compound; symmetry; system; observed; functional; remark; result
CuPt(1 1 0) surface; P4/mmm, tetragonal; film 5.9 angstroms in thickness; -; PET-OMat-S (machine-learned potential); -; specific surface energy 1.8 J/m2
HfZr2N4; I-42d; -; -; PET-OMat-S (machine-learned potential); -; "polycrystalline shear modulus in the Voigt-Reuss-Hill approximation 25.32 GPa; modulus of elasticity (Hill average) 71.19 GPa; highest Γ-point phonon frequency of the simulation cell 771.5 cm-1; ΔE_mix vs. I4̄3d Hf₃N₄ and I4̄3d Zr₃N₄ -0.336 meV per atom; polycrystalline Poisson's ratio ν (Hill average) 0.406"
orthorhombic CoTe₂; -; Cu-for-Co substitution, substitution level 1/8; -; MACE-MPA-0 (machine-learned potential); -; substitutional energy 0.6 eV
HfV2H4; I41/a; -; -; r2SCAN; -; average DOS within approximately ±0.4 eV of the Fermi level 0.430 states/eV per atom
SnGeO4; P21/c; (010) surface, 7.0 Å film; -; rigid-ion Morse (force field); -; specific surface energy 2.1 J/m2
filled skutterudite LaFe₄P₁₂; -; -; -; LDA; doubtful; average DOS within approximately ±0.4 eV of the Fermi level 0.303 states/eV per atom
CuAu-I Ga₀.₅Al₀.₅As; -; -; -; SevenNet-l3i5 (machine-learned potential); -; average volume per atom 24 A^3/atom
Sn₃GeN₂Br₂; -; 2D sheet; -; HSEsol; doubtful: it includes the strain energy of another functional's geometry; mixing enthalpy ΔH_mix with respect to Sn₂NBr and Ge₂NBr in the same 2D structure 6.856 meV per atom
Mg2SSe; R3m; -; -; HSE03; -; "computed largest eigenvalue gap in the neighborhood of the Fermi level 3.495 eV; computed energy gap between occupied and unoccupied states 3.495 eV"
Tl₆Al₄Ga₂S₃Se₉; Cm, monoclinic; -; -; PBE+D3(BJ); -; E_form -0.4 eV per atom
R8 Si(112̄0) surface; R3̄, rhombohedral; 16.5 Å film with H-terminated surfaces; bulk Si (phase not stated): band gap 1.1 eV (indirect, bulk); HSE06; -; computed band-gap energy 0.8 eV
ordered Pb₂Si₀.₅Ge₀.₅(1 0 1) surface; P4/mmm, tetragonal; film 12.4 angstroms in thickness; -; PW91; doubtful: it includes the strain energy of another functional's geometry; specific surface energy 0.4 J/m2
NiO; R3̄m, rhombohedral; Fe-for-Ni substitution, -3% (0001) epitaxial strain, dopant fraction 1/14; -; PBE; -; "lattice parameter a 2.881 Å; unit-cell edge length c 7.535 Å; average distance from the dopant site to its 6 nearest neighbors 2.092 Å; atomic volume change ΔΩ/Ω_0 0.670 %"
Sb₂Se₂Te; R3m, rhombohedral; 2D sheet, thickness of 2 layers; -; PBE+D3(BJ); doubtful; ionization energy 4.6 eV
CuZnS2; P3m1; Sb substituting for Cu, under +2% of biaxial strain in the (0001) plane, 1 in 9; -; PBEsol; -; "lattice parameter a 3.741 Å; unit-cell edge length c 6.151 Å; average distance from the dopant site to its 4 nearest neighbors 2.479 Å; atomic volume change ΔΩ/Ω_0 1.024 %"
Ge₂CO₂; I4̄m2, tetragonal; 2D sheet, 1-layer-thick film; -; PBE+D3(BJ); -; conduction-band effective mass 0.33 m_0
YScN₂(1 1 0) surface; P4/mmm, tetragonal; film 7.0 angstroms in thickness; -; PBE; -; ionization energy 3.1 eV
tetradymite-type Bi₂Se₂Te; -; neutral missing Se atom, 35-atom simulation cell, with respect to the elemental phases; -; r2SCAN+D3(BJ); -; energy of formation 1.9 eV
ordered GaP₀.₂As₀.₈(112̄0) surface; R3m, rhombohedral; film 8.1 angstroms in thickness; -; LDA; doubtful: it includes the strain energy of another functional's geometry; specific surface energy 0.8 J/m2
BiSb₃Se₄Te₂; -; 2D sheet; -; r2SCAN; -; "lattice parameter a 4.140 Å; lattice parameter b 7.241 Å; thickness between the outermost atoms 7.292 Å"
Al2Cu; -; (100) film, about 9 Å thick; -; PBE; -; "lattice parameter a 4.839 Å; lattice parameter b 6.080 Å; mean nearest-neighbor separation 2.487 Å; thickness between the outermost atoms 7.328 Å"
WMoS₂Se₂; P6̄m2, hexagonal; Ta-for-W substitution, substitution level 1/4; -; PBE+D3(BJ); -; substitutional energy -0.4 eV
high-temperature tetragonal NbPO₅; -; neutral missing O atom (next to 1 Nb), 28-site supercell; -; PBE; -; "total magnetic moment per cell 2 μ_B; largest local spin magnetic moment μ_spin 1.330 μ_B"
Mo4SSe3Te4; P3m1; neutral Mo-on-Se antisite (site 3 of 3), 48-atom cell, from the pure elements; -; PET-OMat-S (machine-learned potential); doubtful: it includes the strain energy of another functional's geometry; energy of formation 4.7 eV
orthorhombic ZnSb(0 1 0) surface; -; film 3.8 angstroms in thickness; -; PBEsol; -; ionization energy 4.6 eV
KBiO3; R-3c; -; -; PBEsol+D3; -; highest Γ-point phonon frequency of the simulation cell 593.8 cm-1
B2 CoAl; -; Pd-for-Co substitution, substitution level 1/16; -; PBE; -; "lattice parameter a 2.868 Å; average distance from the dopant site to its 8 nearest neighbors 2.551 Å; atomic volume change ΔΩ/Ω_0 1.747 %"
LaAlO₃; Imma, orthorhombic; -; LaAlO3 (R-3c): band gap 5.6 eV (single crystal, optical measurement); PBEsol; -; "computed largest eigenvalue gap in the neighborhood of the Fermi level 3.725 eV; computed energy gap between occupied and unoccupied states 3.725 eV"
Al₂CO(112̄0) surface; R3m, rhombohedral; film 4.8 angstroms in thickness; -; PBEsol; -; computed band-gap energy 0.0 eV
ordered Sn₀.₅Ge₀.₅; P3̄m1, trigonal; neutral missing Sn atom (next to 4 Ge), 32-atom supercell, Ge-rich conditions; -; SevenNet-0 (machine-learned potential); -; energy of formation 1.5 eV
Sn₂GeCSi₄O₁₆; C2, monoclinic; -; -; HSE06@PBE; -; computed band-gap energy 5.0 eV
In2PSb; P3m1; neutral In-on-Sb antisite (site 2 of 2), 32-atom cell, from the pure elements; -; PW91; doubtful: it includes the strain energy of another functional's geometry; energy of formation 0.9 eV